[DFT-LDA] SnSi3 [P-3m1], on the lattice of GeSi3: DOS within ~0.2 eV of E_F = 0.110 states/eV per atom
[hybrid DFT (HSE06)] Mg3NSb [Pm-3m]: lattice parameter a = 4.337 Å, ρ_calc = 4.247 g/cm3, mean nearest-neighbour distance = 2.348 Å
[hybrid DFT (HSE06)] Au2KNaTe2 [Amm2]: calculated VBM–CBM gap = 2.3 eV
[DFT-LDA] AlLa [Pm-3m]: V/N = 26 A^3/atom
[DFT (PBEsol)] BrCaCl5MgTl2 [P1] (remark: doubtful: the cells may differ in a second way, such as a distortion that only some of them made, so their differences needn't come from the stated change): V/N = 27 A^3/atom
[DFT-LDA] CdHf4Rh [P4/mmm]: V/N = 19 A^3/atom
[DFT (PBEsol)] Ca4LaB3O10 [Cm], at 10 GPa: lowest Γ-point phonon frequency excluding acoustic modes (imaginary reported as negative) = 38.39 cm^-1, mean electronic dielectric constant ε_∞ = 3.376, long-wavelength index of refraction (isotropic average) = 1.837
[DFT (PBEsol)] Co2Ge2LaZr [P-3m1]: DOS within ~0.2 eV of E_F = 0.699 states/eV per atom
[hybrid DFT (HSE06)] LaCu2Si [R-3m]: elastic-constant Debye temperature T_D = 315.8 K
[DFT (r2SCAN)] CuGePS [R3m]: ρ_calc = 4.420 g/cm3, mean nearest-neighbour distance = 2.215 Å, lattice parameter a = 3.747 Å, unit-cell parameter c = 18.46 Å, ⟨d⟩ from the S site to its 4 NNs = 2.266 Å
[SG4] B1 NY, shear strain of +3.6% between the [001] and [110] directions: lowest Γ-point phonon frequency excluding acoustic modes (imaginary reported as negative) = 179.8 cm^-1
[DFT (r2SCAN)] S3Te2Zn5 [Imm2]: V/N = 23 A^3/atom
[PET-OMat-S (machine-learned potential)] CaLa2Zn [P4/mmm]: bulk modulus = 26 GPa
[DFT (r2SCAN)] Al2O4Sr [C2], (010) in-plane biaxial strain of +0.75%: V/N = 14 A^3/atom; vs lab value: unstrained Al2O4Sr (P21): volume 13.71 Å³/atom (diffraction)
[GLLB-SC] BeCd5Te6 [R3]: effective mass of electrons = 0.11 mₑ
[DFT (r2SCAN)] BaIr2Cd [R-3m] (remark: doubtful): ⟨v_F⟩ = 3.322 10⁵ m/s
[MACE-MPA-0 (machine-learned potential)] MoZn4 [Im-3m]: bulk modulus = 65 GPa
[DFT (PBEsol)] Hf3Al2B4 [R32], +0.8% uniaxial strain along [1-100]: DOS within ~0.2 eV of E_F = 0.127 states/eV per atom, strain energy = 0.707 meV per atom, uniaxial stress (tension positive) = 2.289 GPa
[SevenNet-0 (machine-learned potential)] AgGaO2 [I-42d]: heat of formation = -1.2 eV per atom
[Stillinger-Weber (force field)] Hg4Se5TeZn2 [P3m1], (10-10) in-plane biaxial strain of +3%: lowest Γ-point phonon frequency excluding acoustic modes (imaginary reported as negative) = 22.72 cm^-1
[DFT (PBEsol)] GePb4Se2Te3 [R3m] (remark: without LO-TO splitting): highest phonon wavenumber at q = 0 (without LO–TO splitting) = 150 cm^-1
[r2SCAN+SOC] Cl6InNa2Sc [R3]: calculated E_g^dir = 3.099 eV
[DFT (r2SCAN)] SSeTe2Zn4 [P3m1] (remark: without LO-TO splitting): highest phonon wavenumber at q = 0 (without LO–TO splitting) = 306 cm^-1
[DFT (r2SCAN)] Ba2Ag5LaSe5S [Cm], -1% biaxial strain in the (010) plane: maximum first-shell bond length around barium = 3.363 Å, out-of-plane strain normal to (010) = 0.813 %
[DFT (PBEsol)] F2MgSr [R-3m]: heat of formation = -2.3 eV per atom
[MS2] Cl6MoTl2 [Fm-3m]: net magnetic moment μ = 0.2 Bohr magnetons per atom
[DFT (PBEsol)] AuNi4Sc [F-43m], +3.6% [111] uniaxial strain, lateral dimensions fixed: lowest Γ-point phonon frequency excluding acoustic modes (imaginary reported as negative) = 100.6 cm^-1
[MS1] CdP4Zn [Pc], shear strain of +4.5% between the [010] and [001] directions: strain energy = 5.811 meV per atom, shear stress = 1.830 GPa
[MACE-MPA-0 (machine-learned potential)] K2O6RuTa [Fm-3m]: V/N = 13 A^3/atom
[DFT (r2SCAN)] STe4Zn5 [Imm2]: V/N = 27 A^3/atom
[DFT (PBEsol)] Rh7Ti [Fm-3m]: DOS within ~0.2 eV of E_F = 0.854 states/eV per atom, arithmetic mean of the Voigt and Reuss shear moduli = 165.2 GPa, Hill-averaged Young's modulus = 413.9 GPa, elastic modulus C11 = 437.1 GPa, elastic modulus C12 = 199.9 GPa, elastic modulus C44 = 206.2 GPa
[DFT (r2SCAN)] Cl6Cs2KMo [Fm-3m]: maximum atom-resolved spin moment = 2.269 μB